Relaxed structures from a DFT study of Rh on Ge's site in GeO2 (P3121)

They can include metastable forms and reference structures, such as a clean host or a free molecule. Learned potentials proposed many of the starting structures, and made any amorphous part.

A periodic cell (Ge23O48Rh, charge +4, atomic moments summing to 0.9 μB), relaxed in r2SCAN with forces of up to 0.45 eV/Å left:
72
Lattice="-4.9875 -8.6387 0 -9.9751 0 0 0 0 -11.3487" pbc="T T T"
Ge -8.559 -6.305 -11.323
Ge -11.103 -2.029 -11.271
Ge -6.069 -1.813 -11.312
O -9.226 -4.731 -10.86
O -6.284 -0.003 -10.855
O -4.16 -4.54 -10.819
O -1.711 -0.446 -10.794
O -14.22 -7.755 -9.954
O -8.705 -7.289 -9.872
O -6.349 -2.849 -9.925
O -11.28 -3.09 -9.848
O -8.949 -0.361 -9.71
Rh -12.272 -7.847 -9.576
Ge -10.306 -4.496 -9.521
Ge -5.322 -4.239 -9.51
Ge -2.707 -0.01 -9.394
O -11.223 -6.049 -9.088
O -6.273 -5.657 -9.079
O -3.832 -1.277 -8.942
O -4.349 -3.944 -8.082
O -6.607 -8.257 -8.049
O -11.712 -8.208 -7.903
O -9.539 -4.465 -7.899
Ge -6.002 -6.655 -7.64
Ge -3.728 -2.385 -7.574
Ge -10.868 -6.616 -7.381
O -4.284 -6.791 -7.214
O -2.087 -2.691 -7.037
O -9.278 -7.11 -6.898
O -7.085 -3.028 -6.837
Ge -8.777 -3.418 -6.686
O -6.784 -5.969 -6.191
O -11.82 -5.828 -6.166
O -9.553 -1.929 -6.22
O -4.608 -1.681 -6.224
Ge -13.513 -6.168 -5.727
Ge -1.268 -1.949 -5.685
Ge -8.369 -6.363 -5.581
Ge -6.198 -2.047 -5.615
O -9.061 -4.645 -5.27
O -6.882 -0.471 -5.239
O -1.817 -0.353 -5.205
O -4.149 -4.615 -5.14
O -13.725 -7.228 -4.339
O -11.291 -3.003 -4.254
O -8.665 -7.237 -4.103
O -6.218 -2.985 -4.099
Ge -12.773 -8.614 -3.804
Ge -5.246 -4.403 -3.792
Ge -10.168 -4.244 -3.774
Ge -2.742 -0.062 -3.733
O -11.063 -5.704 -3.459
O -6.299 -5.717 -3.336
O -3.782 -1.435 -3.324
O -8.87 -1.248 -3.246
O -11.738 -8.228 -2.419
O -9.082 -3.926 -2.44
O -6.725 -8.396 -2.315
O -4.18 -4.055 -2.24
Ge -11.022 -6.686 -1.986
Ge -6.172 -6.78 -1.917
Ge -8.59 -2.321 -1.876
Ge -3.576 -2.325 -1.836
O -4.465 -6.823 -1.444
O -6.899 -2.39 -1.384
O -9.446 -7.03 -1.317
O -1.96 -2.752 -1.313
Ge -3.692 -5.34 -0.93
O -11.977 -5.79 -0.752
O -6.927 -6.002 -0.535
O -9.425 -1.804 -0.406
O -4.386 -1.65 -0.441

A periodic cell (Ge23O48Rh, charge +2, atomic moments summing to 0.9 μB), relaxed in r2SCAN with forces of up to 0.14 eV/Å left:
72
Lattice="-4.9875 -8.6387 0 -9.9751 0 0 0 0 -11.3487" pbc="T T T"
Ge -8.561 -6.243 -11.344
Ge -11.049 -1.901 -11.335
O -6.836 -0.377 -10.967
O -9.217 -4.674 -10.876
O -4.183 -4.747 -10.81
O -1.688 -0.333 -10.824
O -8.807 -7.32 -9.963
O -6.251 -2.946 -9.952
O -11.194 -2.923 -9.889
O -13.45 -7.23 -9.81
Ge -10.231 -4.33 -9.483
Ge -5.268 -4.349 -9.472
Ge -2.77 -0.006 -9.462
Rh -7.756 -0.262 -9.37
O -6.293 -5.702 -9.021
O -11.32 -5.649 -9.028
O -9.029 -1.283 -8.987
O -3.826 -1.346 -9.021
O -9.171 -4.163 -8.07
O -11.641 -8.332 -8.04
O -6.794 -8.278 -8.019
O -4.323 -3.967 -8.034
Ge -6.131 -6.71 -7.579
Ge -11.149 -6.629 -7.586
Ge -3.696 -2.386 -7.599
O -9.506 -6.965 -7.051
O -4.476 -6.953 -7.038
O -2.042 -2.619 -7.047
O -7.062 -2.787 -6.844
Ge -8.742 -3.219 -6.689
O -11.978 -5.958 -6.201
O -6.992 -5.922 -6.236
O -4.525 -1.634 -6.233
O -9.57 -1.786 -6.137
Ge -8.619 -6.273 -5.707
Ge -3.671 -6.191 -5.66
Ge -1.305 -1.839 -5.658
Ge -6.123 -1.924 -5.586
O -9.201 -4.534 -5.329
O -4.291 -4.618 -5.185
O -6.791 -0.34 -5.216
O -1.832 -0.24 -5.185
O -11.385 -2.939 -4.264
O -13.764 -7.218 -4.23
O -8.79 -7.158 -4.21
O -6.272 -2.93 -4.146
Ge -12.731 -8.568 -3.782
Ge -10.266 -4.191 -3.791
Ge -7.764 -8.524 -3.719
Ge -5.222 -4.282 -3.718
O -11.152 -5.645 -3.417
O -8.769 -1.276 -3.293
O -3.781 -1.266 -3.3
O -6.218 -5.645 -3.234
O -9.166 -3.899 -2.467
O -11.671 -8.221 -2.412
O -4.165 -3.919 -2.352
O -6.721 -8.24 -2.338
Ge -10.996 -6.66 -1.966
Ge -8.559 -2.336 -1.901
Ge -3.543 -2.335 -1.911
Ge -6.051 -6.693 -1.823
O -9.344 -6.921 -1.432
O -6.886 -2.626 -1.433
O -1.879 -2.593 -1.397
O -4.402 -7.052 -1.294
O -11.841 -5.932 -0.588
O -9.362 -1.704 -0.462
O -4.374 -1.638 -0.5
O -6.88 -5.975 -0.441
Ge -6.029 -1.969 -0.055
Ge -13.463 -6.264 -0.018

A periodic cell (Ge23O48Rh, charge +1), relaxed in r2SCAN with forces of up to 0.10 eV/Å left:
72
Lattice="-4.9875 -8.6387 0 -9.9751 0 0 0 0 -11.3487" pbc="T T T"
O -6.689 -0.42 -11.005
O -9.252 -4.695 -10.883
O -1.753 -0.348 -10.876
O -4.243 -4.731 -10.809
O -13.876 -7.503 -10.044
O -6.291 -2.986 -9.957
O -8.807 -7.319 -9.947
O -11.279 -2.953 -9.95
Ge -7.742 -8.637 -9.46
Ge -10.255 -4.303 -9.493
Rh -7.547 -0.022 -9.456
Ge -5.269 -4.334 -9.421
O -6.298 -5.679 -8.96
O -11.292 -5.637 -8.956
O -3.811 -1.324 -8.975
O -8.909 -1.136 -8.853
O -9.22 -3.919 -8.106
O -6.747 -8.286 -8.041
O -4.266 -3.943 -8.031
O -11.661 -8.222 -7.928
Ge -3.614 -2.373 -7.564
Ge -6.09 -6.731 -7.55
Ge -11.038 -6.567 -7.483
Ge -8.616 -2.372 -7.541
O -9.373 -6.876 -7.063
O -4.395 -6.918 -7.098
O -1.942 -2.627 -7.078
O -6.919 -2.543 -7.128
O -4.435 -1.666 -6.169
O -11.914 -5.957 -6.1
O -6.878 -6.012 -6.138
O -9.434 -1.707 -6.137
Ge -3.63 -6.233 -5.657
Ge -6.105 -1.912 -5.677
Ge -1.143 -1.935 -5.663
Ge -8.547 -6.222 -5.632
O -9.241 -4.67 -5.183
O -4.259 -4.665 -5.184
O -1.75 -0.353 -5.192
O -6.756 -0.349 -5.192
O -13.798 -7.305 -4.27
O -8.788 -7.296 -4.257
O -11.311 -2.996 -4.265
O -6.322 -2.988 -4.297
Ge -7.744 -8.633 -3.786
Ge -10.263 -4.324 -3.78
Ge -5.274 -4.309 -3.784
Ge -7.768 0 -3.784
O -11.309 -5.648 -3.272
O -6.316 -5.64 -3.295
O -8.803 -1.337 -3.295
O -3.789 -1.342 -3.32
O -11.742 -8.287 -2.378
O -6.741 -8.279 -2.378
O -9.246 -3.973 -2.38
O -4.249 -3.961 -2.383
Ge -11.093 -6.724 -1.892
Ge -6.125 -6.703 -1.898
Ge -8.61 -2.407 -1.906
Ge -3.547 -2.41 -1.942
O -6.92 -2.692 -1.465
O -9.423 -6.972 -1.402
O -4.444 -6.94 -1.419
O -1.882 -2.628 -1.426
O -6.931 -6.015 -0.484
O -9.376 -1.724 -0.464
O -4.377 -1.749 -0.515
O -11.905 -6.092 -0.44
Ge -6.039 -2.068 -0.091
Ge -13.598 -6.277 -0.015
Ge -8.605 -6.266 -0.005
Ge -11.072 -1.905 -0.014

A periodic cell (Ge23O48Rh, atomic moments summing to 0.9 μB), relaxed in r2SCAN with forces of up to 0.17 eV/Å left:
72
Lattice="-4.9875 -8.6387 0 -9.9751 0 0 0 0 -11.3487" pbc="T T T"
Ge -13.523 -6.37 -11.26
Ge -10.961 -1.954 -11.292
O -6.57 -0.275 -11.169
O -4.258 -4.81 -10.799
O -9.229 -4.725 -10.844
O -1.618 -0.378 -10.838
O -8.784 -7.375 -10.036
O -6.209 -2.83 -10.031
O -13.687 -7.488 -9.897
O -11.275 -3.05 -9.946
Rh -7.674 -0.46 -9.608
Ge -10.28 -4.421 -9.457
Ge -5.295 -4.271 -9.479
Ge -2.717 -0.014 -9.498
O -11.366 -5.739 -9.033
O -6.391 -5.555 -8.976
O -3.74 -1.366 -9.033
O -9.135 -1.256 -8.663
O -11.613 -8.511 -8.167
O -6.811 -8.213 -8.05
O -4.307 -3.917 -8.06
O -9.306 -4.07 -8.022
Ge -11.196 -6.846 -7.664
Ge -6.202 -6.634 -7.58
Ge -3.635 -2.364 -7.583
Ge -8.758 -2.491 -7.448
O -9.515 -6.989 -7.129
O -4.534 -6.886 -7.095
O -7.035 -2.694 -7.088
O -1.987 -2.614 -7.017
O -11.976 -6.158 -6.235
O -7.054 -5.969 -6.187
O -4.518 -1.644 -6.234
O -9.467 -1.874 -5.958
Ge -3.673 -6.256 -5.698
Ge -8.736 -6.235 -5.733
Ge -6.176 -1.952 -5.73
Ge -1.206 -1.935 -5.583
O -6.867 -0.4 -5.262
O -9.357 -4.671 -5.214
O -4.22 -4.654 -5.218
O -1.749 -0.311 -5.19
O -13.831 -7.302 -4.282
O -8.853 -7.275 -4.304
O -6.263 -2.963 -4.283
O -11.382 -2.983 -4.171
Ge -12.772 -8.628 -3.809
Ge -7.748 -8.539 -3.797
Ge -5.185 -4.265 -3.787
Ge -10.259 -4.281 -3.744
O -11.294 -5.616 -3.27
O -6.205 -5.597 -3.267
O -3.708 -1.31 -3.328
O -8.819 -1.276 -3.189
O -11.667 -8.269 -2.484
O -6.742 -8.198 -2.39
O -9.163 -3.934 -2.395
O -4.098 -3.934 -2.431
Ge -3.377 -2.395 -1.981
Ge -11.094 -6.712 -1.901
Ge -6.036 -6.669 -1.875
Ge -8.506 -2.389 -1.858
O -9.401 -6.932 -1.46
O -6.799 -2.65 -1.492
O -4.386 -6.984 -1.357
O -1.712 -2.588 -1.433
O -11.893 -6.011 -0.491
O -6.905 -5.99 -0.492
O -4.195 -1.757 -0.543
O -9.231 -1.774 -0.336
Ge -5.897 -1.884 -0.177
Ge -8.583 -6.268 -0.046

A periodic cell (Ge23O48Rh, atomic moments summing to 2.9 μB), relaxed in r2SCAN with forces of up to 0.18 eV/Å left:
72
Lattice="-4.9875 -8.6387 0 -9.9751 0 0 0 0 -11.3487" pbc="T T T"
Ge -13.597 -6.299 -11.328
Ge -10.99 -1.979 -11.292
O -6.458 -0.263 -10.988
O -4.274 -4.714 -10.87
O -9.236 -4.726 -10.828
O -1.622 -0.396 -10.835
O -13.781 -7.388 -9.977
O -8.765 -7.371 -10.02
O -6.233 -2.882 -10.021
O -11.287 -3.071 -9.937
Rh -7.748 -0.426 -9.629
Ge -5.283 -4.293 -9.488
Ge -2.711 -0.021 -9.491
Ge -10.291 -4.442 -9.438
O -11.341 -5.782 -9.013
O -6.363 -5.589 -8.985
O -3.734 -1.378 -9.038
O -9.094 -1.304 -8.692
O -11.566 -8.561 -8.116
O -6.777 -8.24 -8.053
O -4.295 -3.938 -8.068
O -9.305 -4.067 -8.012
Ge -11.153 -6.907 -7.65
Ge -6.17 -6.658 -7.582
Ge -3.634 -2.38 -7.591
Ge -8.746 -2.511 -7.418
O -9.458 -6.969 -7.134
O -4.505 -6.917 -7.093
O -7.031 -2.698 -7.066
O -1.984 -2.626 -7.023
O -11.936 -6.175 -6.234
O -7.013 -5.974 -6.188
O -4.504 -1.652 -6.238
O -9.478 -1.828 -5.975
Ge -3.634 -6.268 -5.71
Ge -8.698 -6.221 -5.733
Ge -6.162 -1.935 -5.724
Ge -1.215 -1.935 -5.589
O -9.314 -4.654 -5.207
O -4.195 -4.666 -5.23
O -6.847 -0.392 -5.229
O -1.772 -0.318 -5.195
O -13.816 -7.296 -4.282
O -8.853 -7.261 -4.304
O -6.249 -2.962 -4.29
O -11.369 -2.987 -4.18
Ge -12.772 -8.623 -3.787
Ge -7.772 -8.548 -3.804
Ge -5.181 -4.277 -3.815
Ge -10.244 -4.282 -3.748
O -11.284 -5.614 -3.276
O -6.244 -5.582 -3.306
O -3.732 -1.317 -3.332
O -8.829 -1.274 -3.191
O -11.699 -8.262 -2.43
O -6.772 -8.196 -2.398
O -9.164 -3.933 -2.386
O -4.118 -3.939 -2.441
Ge -3.411 -2.398 -1.978
Ge -11.105 -6.694 -1.892
Ge -6.076 -6.653 -1.916
Ge -8.524 -2.381 -1.854
O -6.814 -2.585 -1.472
O -9.418 -6.926 -1.44
O -4.413 -6.936 -1.439
O -1.744 -2.599 -1.436
O -11.932 -6.002 -0.499
O -6.917 -5.977 -0.513
O -4.218 -1.737 -0.543
O -9.262 -1.778 -0.341
Ge -5.902 -1.903 -0.122
Ge -8.584 -6.265 -0.033

A periodic cell (Ge23O48Rh, charge -3), relaxed in r2SCAN with forces of up to 0.31 eV/Å left:
72
Lattice="-4.9875 -8.6387 0 -9.9751 0 0 0 0 -11.3487" pbc="T T T"
Ge -13.553 -6.359 -11.261
Ge -6.199 -1.766 -11.206
O -1.828 -0.271 -10.958
O -4.267 -4.74 -10.921
O -9.205 -4.556 -10.887
O -6.66 -0.169 -10.68
O -8.782 -7.213 -9.99
O -11.254 -2.854 -9.96
O -13.808 -7.398 -9.916
O -6.241 -2.964 -9.893
Ge -7.778 -8.578 -9.515
Ge -5.209 -4.327 -9.503
Ge -10.179 -4.166 -9.421
O -8.699 -1.629 -9.16
O -6.273 -5.634 -8.976
O -11.326 -5.416 -9.05
O -3.789 -1.301 -9.022
Rh -12.514 -8.589 -8.882
O -6.73 -8.274 -8.134
O -4.153 -3.961 -8.133
O -9.17 -4.013 -8.006
Ge -11.259 -6.83 -7.931
Ge -6.115 -6.714 -7.587
Ge -8.344 -2.437 -7.613
Ge -3.587 -2.376 -7.617
O -9.543 -6.989 -7.264
O -7.103 -0.931 -7.278
O -1.92 -2.618 -7.121
O -4.476 -6.982 -7.033
O -6.97 -3.258 -6.734
O -11.887 -6.084 -6.337
O -7.031 -6.159 -6.199
O -9.35 -1.789 -6.205
O -4.447 -1.718 -6.243
Ge -8.76 -6.314 -5.859
Ge -6.187 -1.889 -5.849
Ge -13.501 -6.262 -5.718
Ge -11.007 -1.963 -5.739
O -9.268 -4.743 -5.23
O -4.171 -4.695 -5.214
O -1.712 -0.408 -5.226
O -6.436 -0.345 -4.935
O -8.834 -7.34 -4.397
O -13.688 -7.313 -4.298
O -11.26 -2.995 -4.308
O -6.154 -2.83 -4.251
Ge -7.738 -8.604 -3.866
Ge -5.21 -4.225 -3.857
Ge -12.64 -8.63 -3.759
Ge -10.225 -4.334 -3.824
O -11.273 -5.653 -3.307
O -6.234 -5.574 -3.341
O -8.731 -1.324 -3.339
O -3.773 -1.263 -3.27
O -6.733 -8.167 -2.474
O -9.208 -3.929 -2.425
O -4.211 -3.903 -2.422
O -11.797 -8.226 -2.247
Ge -11.12 -6.656 -1.852
Ge -6.057 -6.628 -1.937
Ge -8.59 -2.353 -1.912
Ge -3.675 -2.325 -1.862
O -4.414 -6.915 -1.411
O -9.42 -6.845 -1.423
O -1.994 -2.56 -1.381
O -6.966 -2.549 -1.28
O -6.931 -5.93 -0.558
O -9.48 -1.558 -0.625
O -11.936 -5.9 -0.506
O -4.521 -1.636 -0.481
Ge -8.598 -6.129 -0.028
Ge -1.121 -1.833 -0.024

A periodic cell (Ge23O48Rh, charge -3, atomic moments summing to 1.9 μB), relaxed in r2SCAN with forces of up to 0.33 eV/Å left:
72
Lattice="-4.9875 -8.6387 0 -9.9751 0 0 0 0 -11.3487" pbc="T T T"
Ge -13.581 -6.324 -11.237
Ge -6.131 -1.777 -11.237
O -1.803 -0.289 -10.96
O -4.257 -4.7 -10.899
O -9.244 -4.586 -10.891
O -6.525 -0.209 -10.657
O -8.764 -7.224 -9.978
O -11.279 -2.89 -9.985
O -13.88 -7.379 -9.91
O -6.282 -2.986 -9.925
Ge -7.765 -8.598 -9.523
Ge -5.225 -4.306 -9.486
Ge -10.205 -4.189 -9.421
O -8.846 -1.575 -9.132
O -6.278 -5.625 -8.964
O -11.362 -5.422 -9.019
O -3.777 -1.312 -9.01
Rh -12.625 -8.534 -8.836
O -6.737 -8.274 -8.131
O -4.176 -3.944 -8.11
O -9.157 -4.024 -8.035
Ge -11.321 -6.807 -7.86
Ge -8.341 -2.439 -7.659
Ge -6.13 -6.713 -7.584
Ge -3.575 -2.369 -7.597
O -6.91 -1.1 -7.532
O -9.597 -6.984 -7.236
O -1.903 -2.612 -7.112
O -4.491 -6.969 -7.017
O -7.037 -3.277 -6.662
O -11.927 -6.014 -6.286
O -7.05 -6.17 -6.195
O -9.312 -1.737 -6.24
O -4.438 -1.731 -6.213
Ge -6.188 -1.91 -5.868
Ge -8.776 -6.323 -5.844
Ge -10.961 -1.945 -5.75
Ge -13.547 -6.229 -5.689
O -9.272 -4.755 -5.209
O -4.248 -4.67 -5.223
O -1.68 -0.398 -5.228
O -6.6 -0.32 -5.12
O -8.844 -7.372 -4.4
O -13.719 -7.282 -4.268
O -11.222 -2.975 -4.319
O -6.133 -2.755 -4.217
Ge -7.713 -8.608 -3.869
Ge -12.671 -8.63 -3.804
Ge -10.218 -4.324 -3.801
Ge -5.227 -4.182 -3.83
O -11.283 -5.623 -3.268
O -6.258 -5.525 -3.308
O -8.733 -1.33 -3.347
O -3.731 -1.275 -3.266
O -6.71 -8.149 -2.484
O -9.176 -3.927 -2.419
O -4.161 -3.919 -2.436
O -11.759 -8.25 -2.328
Ge -11.13 -6.681 -1.851
Ge -6.063 -6.606 -1.927
Ge -8.55 -2.351 -1.915
Ge -3.598 -2.351 -1.871
O -9.429 -6.867 -1.421
O -4.426 -6.899 -1.381
O -1.91 -2.566 -1.411
O -6.918 -2.554 -1.313
O -9.43 -1.56 -0.615
O -11.944 -5.965 -0.479
O -6.944 -5.935 -0.543
O -4.433 -1.713 -0.467
Ge -8.612 -6.149 -0.024
Ge -1.074 -1.844 -0.021

A periodic cell (Ge23O48Rh, charge -2, atomic moments summing to 1 μB), relaxed in r2SCAN with forces of up to 0.22 eV/Å left:
72
Lattice="-4.9875 -8.6387 0 -9.9751 0 0 0 0 -11.3487" pbc="T T T"
Ge -13.546 -6.289 -11.274
Ge -6.159 -1.819 -11.195
O -4.248 -4.694 -10.883
O -9.219 -4.571 -10.898
O -1.826 -0.274 -10.945
O -6.504 -0.208 -10.536
O -13.782 -7.395 -9.952
O -8.789 -7.217 -9.983
O -11.275 -2.871 -9.967
O -6.268 -2.986 -9.867
Ge -7.79 -8.588 -9.51
Ge -5.214 -4.33 -9.459
Ge -10.201 -4.182 -9.447
O -8.767 -1.578 -9.188
O -11.341 -5.442 -9.061
O -6.246 -5.671 -8.976
O -3.803 -1.311 -9.014
Rh -12.556 -8.57 -8.942
O -6.749 -8.292 -8.119
O -4.168 -3.96 -8.09
O -9.191 -3.984 -8.036
Ge -11.242 -6.811 -7.905
Ge -6.115 -6.741 -7.577
Ge -8.391 -2.406 -7.648
Ge -3.582 -2.371 -7.602
O -7.049 -0.906 -7.429
O -9.541 -6.983 -7.259
O -1.918 -2.614 -7.105
O -4.46 -7.02 -7.049
O -7.001 -3.188 -6.764
O -11.903 -6.103 -6.335
O -7.022 -6.136 -6.205
O -9.349 -1.721 -6.245
O -4.454 -1.704 -6.236
Ge -8.746 -6.313 -5.845
Ge -6.173 -1.911 -5.818
Ge -13.521 -6.278 -5.71
Ge -10.996 -1.937 -5.739
O -9.269 -4.739 -5.245
O -4.191 -4.709 -5.223
O -1.703 -0.386 -5.222
O -6.545 -0.346 -5.031
O -8.831 -7.343 -4.393
O -13.702 -7.307 -4.276
O -11.226 -2.971 -4.309
O -6.155 -2.846 -4.245
Ge -7.726 -8.6 -3.853
Ge -10.211 -4.325 -3.828
Ge -5.205 -4.243 -3.845
Ge -7.677 -0.001 -3.758
O -11.271 -5.641 -3.318
O -6.233 -5.585 -3.328
O -8.731 -1.345 -3.337
O -3.769 -1.262 -3.273
O -6.72 -8.176 -2.458
O -9.195 -3.942 -2.421
O -4.215 -3.905 -2.41
O -11.776 -8.238 -2.273
Ge -11.104 -6.66 -1.882
Ge -6.061 -6.632 -1.919
Ge -8.602 -2.362 -1.9
Ge -3.662 -2.325 -1.871
O -9.413 -6.863 -1.431
O -4.417 -6.909 -1.374
O -1.987 -2.567 -1.383
O -6.973 -2.528 -1.263
O -9.483 -1.557 -0.614
O -11.912 -5.933 -0.505
O -6.931 -5.931 -0.541
O -4.506 -1.641 -0.477
Ge -8.601 -6.144 -0.03
Ge -1.128 -1.835 -0.021

A periodic cell (Ge23O48Rh, atomic moments summing to 1 μB), relaxed in r2SCAN with forces of up to 0.22 eV/Å left:
72
Lattice="-4.9875 -8.6387 0 -9.9751 0 0 0 0 -11.3487" pbc="T T T"
Ge -13.513 -6.268 -11.315
Ge -8.552 -6.236 -11.342
Ge -10.944 -1.964 -11.237
O -6.554 -0.247 -11.059
O -9.163 -4.694 -10.754
O -4.248 -4.733 -10.814
O -1.581 -0.386 -10.762
O -8.778 -7.378 -10.017
O -6.201 -2.858 -9.985
O -13.553 -7.297 -9.871
O -11.287 -3.106 -9.937
Rh -7.899 -0.416 -9.676
Ge -5.283 -4.284 -9.456
Ge -2.733 -0.027 -9.468
Ge -10.266 -4.443 -9.391
O -11.333 -5.794 -9.059
O -6.366 -5.586 -8.969
O -3.752 -1.384 -9.012
O -9.084 -1.593 -8.818
O -11.865 -8.542 -8.114
O -6.822 -8.23 -8.021
O -4.289 -3.946 -8.033
O -9.349 -4.145 -7.902
Ge -11.289 -6.917 -7.688
Ge -3.644 -2.38 -7.558
Ge -6.25 -6.639 -7.543
Ge -8.73 -2.573 -7.376
O -9.615 -7.052 -7.09
O -4.601 -6.908 -7.014
O -7.024 -2.756 -6.981
O -1.992 -2.607 -6.99
O -12.023 -6.11 -6.284
O -7.151 -5.955 -6.2
O -4.517 -1.64 -6.215
O -9.478 -1.759 -6.005
Ge -8.833 -6.225 -5.739
Ge -3.69 -6.219 -5.679
Ge -6.164 -1.929 -5.672
Ge -1.209 -1.874 -5.586
O -9.342 -4.623 -5.186
O -4.241 -4.618 -5.192
O -6.845 -0.364 -5.238
O -1.787 -0.262 -5.192
O -8.903 -7.244 -4.282
O -13.792 -7.24 -4.234
O -6.236 -2.901 -4.199
O -11.337 -2.893 -4.149
Ge -12.736 -8.571 -3.78
Ge -7.78 -8.5 -3.791
Ge -10.23 -4.199 -3.716
Ge -5.165 -4.221 -3.735
O -11.261 -5.547 -3.271
O -3.714 -1.28 -3.293
O -6.198 -5.549 -3.228
O -8.773 -1.224 -3.155
O -11.62 -8.21 -2.463
O -6.761 -8.162 -2.39
O -4.066 -3.894 -2.388
O -9.163 -3.853 -2.342
Ge -11.048 -6.643 -1.908
Ge -6.042 -6.648 -1.861
Ge -3.376 -2.34 -1.926
Ge -8.47 -2.32 -1.809
O -9.366 -6.851 -1.434
O -6.777 -2.6 -1.415
O -1.704 -2.538 -1.397
O -4.392 -6.988 -1.345
O -11.885 -5.926 -0.53
O -4.194 -1.688 -0.494
O -6.872 -5.983 -0.448
O -9.215 -1.684 -0.287
Ge -5.887 -1.845 -0.075

A periodic cell (Ge23O48Rh, atomic moments summing to 0.9 μB), relaxed in r2SCAN with forces of up to 0.14 eV/Å left:
72
Lattice="-4.9875 -8.6387 0 -9.9751 0 0 0 0 -11.3487" pbc="T T T"
Ge -13.537 -6.322 -11.307
Ge -11.025 -1.971 -11.307
O -6.695 -0.32 -11.172
O -4.237 -4.751 -10.836
O -9.236 -4.722 -10.842
O -1.677 -0.394 -10.845
O -13.747 -7.459 -9.974
O -8.782 -7.355 -9.995
O -6.217 -2.868 -10.003
O -11.294 -3.048 -9.932
Ge -5.259 -4.278 -9.479
Rh -7.564 -0.262 -9.5
Ge -2.717 -0.004 -9.47
Ge -10.264 -4.393 -9.444
O -11.307 -5.737 -8.976
O -6.321 -5.591 -8.979
O -3.767 -1.331 -8.99
O -9.028 -1.161 -8.654
O -4.269 -3.923 -8.061
O -6.763 -8.224 -8.044
O -9.261 -3.998 -8.044
O -11.681 -8.412 -7.913
Ge -6.115 -6.658 -7.579
Ge -3.619 -2.365 -7.568
Ge -11.121 -6.757 -7.541
Ge -8.695 -2.43 -7.463
O -9.431 -6.94 -7.082
O -4.444 -6.893 -7.088
O -6.982 -2.659 -7.084
O -1.955 -2.603 -7.044
O -6.944 -5.976 -6.172
O -4.476 -1.661 -6.194
O -11.926 -6.035 -6.149
O -9.436 -1.856 -5.969
Ge -8.617 -6.224 -5.688
Ge -3.632 -6.24 -5.666
Ge -6.145 -1.934 -5.705
Ge -1.174 -1.95 -5.599
O -9.271 -4.669 -5.192
O -4.237 -4.658 -5.196
O -6.814 -0.382 -5.21
O -1.735 -0.339 -5.176
O -13.813 -7.306 -4.27
O -8.793 -7.275 -4.277
O -6.286 -2.966 -4.277
O -11.375 -3.023 -4.213
Ge -7.729 -8.579 -3.779
Ge -10.261 -4.319 -3.77
Ge -5.231 -4.285 -3.784
Ge -7.782 -0.001 -3.784
O -11.285 -5.663 -3.295
O -6.262 -5.616 -3.277
O -3.736 -1.319 -3.322
O -8.829 -1.295 -3.211
O -11.679 -8.288 -2.443
O -6.726 -8.234 -2.373
O -9.214 -3.967 -2.39
O -4.172 -3.943 -2.411
Ge -3.469 -2.399 -1.957
Ge -11.084 -6.725 -1.9
Ge -6.061 -6.679 -1.881
Ge -8.569 -2.415 -1.873
O -6.869 -2.691 -1.479
O -9.401 -6.955 -1.432
O -4.392 -6.937 -1.404
O -1.81 -2.622 -1.42
O -11.885 -6.011 -0.497
O -6.91 -6.004 -0.484
O -4.297 -1.727 -0.543
O -9.319 -1.802 -0.387
Ge -5.989 -1.931 -0.155
Ge -8.587 -6.269 -0.024

A periodic cell (Ge23O48Rh, charge +5), relaxed in r2SCAN with forces of up to 0.90 eV/Å left:
72
Lattice="-4.9875 -8.6387 0 -9.9751 0 0 0 0 -11.3487" pbc="T T T"
Ge -8.561 -6.303 -11.311
Ge -1.154 -1.972 -11.289
Ge -6.087 -1.838 -11.318
O -9.208 -4.709 -10.874
O -4.133 -4.552 -10.82
O -1.743 -0.398 -10.791
O -6.374 -0.04 -10.78
O -14.167 -7.685 -9.95
O -11.289 -3.035 -9.857
O -6.369 -2.892 -9.945
O -8.712 -7.252 -9.831
Ge -10.372 -4.485 -9.609
O -8.926 -0.324 -9.586
Rh -12.296 -7.916 -9.454
Ge -5.324 -4.272 -9.536
Ge -7.701 -8.621 -9.368
O -11.252 -6.03 -9.145
O -6.268 -5.685 -9.066
O -3.857 -1.25 -8.933
O -4.364 -3.952 -8.097
O -6.596 -8.275 -8.024
O -9.686 -4.547 -7.887
O -11.636 -8.061 -7.826
Ge -5.962 -6.68 -7.623
Ge -3.755 -2.388 -7.588
Ge -10.726 -6.348 -7.417
O -4.232 -6.803 -7.225
O -2.118 -2.693 -7.042
O -9.249 -7.103 -6.884
O -7.13 -3.077 -6.884
Ge -8.818 -3.481 -6.698
O -9.578 -1.971 -6.286
O -6.732 -5.987 -6.17
O -11.779 -5.726 -6.179
O -4.652 -1.719 -6.228
Ge -13.45 -6.141 -5.75
Ge -1.275 -1.96 -5.691
Ge -8.313 -6.404 -5.554
Ge -6.249 -2.108 -5.637
O -9.045 -4.684 -5.271
O -6.912 -0.52 -5.26
O -4.147 -4.618 -5.15
O -1.826 -0.373 -5.197
O -13.678 -7.217 -4.369
O -11.283 -3.025 -4.272
O -8.64 -7.257 -4.074
O -6.256 -3.044 -4.124
Ge -12.772 -8.624 -3.813
Ge -5.244 -4.439 -3.798
Ge -10.16 -4.265 -3.785
Ge -2.741 -0.098 -3.71
O -11.042 -5.732 -3.472
O -6.29 -5.759 -3.338
O -3.801 -1.458 -3.327
O -8.887 -1.247 -3.266
O -11.729 -8.245 -2.431
O -9.105 -3.921 -2.431
O -6.715 -8.435 -2.295
O -4.198 -4.072 -2.24
Ge -11.012 -6.699 -1.993
Ge -6.174 -6.812 -1.911
Ge -8.618 -2.309 -1.884
Ge -3.604 -2.347 -1.836
O -4.461 -6.851 -1.441
O -6.922 -2.374 -1.4
O -9.458 -7.07 -1.278
O -1.977 -2.738 -1.31
Ge -3.685 -5.366 -0.933
O -11.961 -5.777 -0.777
O -6.93 -6.011 -0.537
O -9.441 -1.769 -0.41
O -4.41 -1.65 -0.442
